{"formula": "cubic AsCu₃", "sg": "Pm3̄m, No. 221", "xc": "DFT-PBE", "E_form [eV atom⁻¹]": 0.0, "lab value": "AsCu3 (phase not stated): formation enthalpy = -2.8 kcal/mol (298 K)"}
{"formula": "rutile hafnia", "case": "+3.6% uniaxial strain along [100], other dimensions held", "xc": "PET-OMAD-S+D3(BJ) (machine-learned potential)", "energy difference ΔE with respect to the unstrained lattice [meV per atom]": 12.74, "uniaxial stress (tension positive) [GPa]": 9.298}
{"formula": "HfSSe", "case": "two-dimensional structure", "xc": "DFT-r2SCAN", "remark": "doubtful", "IP [eV]": 6.0}
{"formula": "wurtzite boron nitride", "case": "+1% uniaxial strain along [1-100]", "xc": "PET-OMAD-S (machine-learned potential)", "energy difference ΔE with respect to the unstrained lattice [meV per atom]": 1.513, "uniaxial stress (tension positive) [GPa]": 8.284}
{"formula": "monoclinic Ni₄B₃", "case": "+2% biaxial strain in the (001) plane", "xc": "DFT (LDA)", "average volume per atom [Å³ per atom]": 8, "lab value": "unstrained Ni4B3 (C2/c): volume = 8.52 Å³/atom (diffraction)"}
{"formula": "orthorhombic TiNbO₄", "sg": "Cmmm, No. 65", "case": "+2% uniaxial strain along [001]", "xc": "DFT-PBE", "calculated band gap E_g [eV]": 0.0}
{"formula": "trigonal GaAlN₂", "sg": "P3m1, No. 156", "case": "+0.8% biaxial strain in the (0001) plane", "xc": "HSE06@PBE", "calculated band gap E_g [eV]": 3.9}
{"formula": "rhombohedral CePbIn₂O₆", "sg": "R32, No. 155", "xc": "SevenNet-0 (machine-learned potential)", "softest optical mode frequency at q = 0 (negative if unstable) [cm-1]": -148.0}